Computed values

formula & space group & method & formation energy [eV per atom] & expt. \\
\hline
ordered Ba0.5Ca0.5NH & I4/mcm & hybrid DFT (HSE06) & -0.62 & - \\
uranium dioxide & Immm & DFT (r2SCAN) & -3.67 & UO2 (cubic, Fm-3m): formation enthalpy = -1085 kJ/mol, or -3.748 eV/atom (298 K) \\
Mg2SiO4 & Fd-3m & DFT (r2SCAN) & -3.02 & formation enthalpy = -2130 kJ/mol, or -3.15 eV/atom (298.15 K) \\
F6Li3Lu & Pmn2_1 & DFT (r2SCAN) & -3.62 & - \\
PdSmSn & P-62m & DFT-PBE & -0.92 & - \\
Ba2Cu2HgLa2O10Si & Fmm2 & DFT (r2SCAN) & -2.39 & - \\
Li4CrF6 & Cmmm & r2SCAN+U & -3.01 & - \\
NiO6PbSi2 & C2/c & r2SCAN+U & -2.39 & - \\
LiTbMgHg4 & P4/nmm & DFT (r2SCAN) & -0.39 & - \\
Cs2GdI6Li & Fm-3m & DFT-PBE & -1.47 & - \\
AlN & Fm-3m & hybrid DFT (HSE06) & -1.37 & AlN (P63mc): formation enthalpy = -318 kJ/mol (298.15 K) \\
FeNaSe2 & Fdd2 & r2SCAN+rVV10 & -0.74 & - \\
Tl2Cd2Te3 & Cmc21 & DFT (r2SCAN) & -0.47 & - \\
As2SSe2 & P2_1/m & r2SCAN+rVV10 & -0.12 & - \\
lithium tantalate & Pnna & DFT (r2SCAN) & -2.91 & LiTaO3 (rhombohedral, R3c): formation enthalpy = -1416 kJ/mol (powder, 298 K, oxide melt solution calorimetry with thermochemical cycle) \\
low-temperature orthorhombic sodium cyanide & Pmmn & hybrid DFT (HSE06) & -0.19 & NaCN (Fm-3m): formation enthalpy = -89.79 kJ/mol (298 K) \\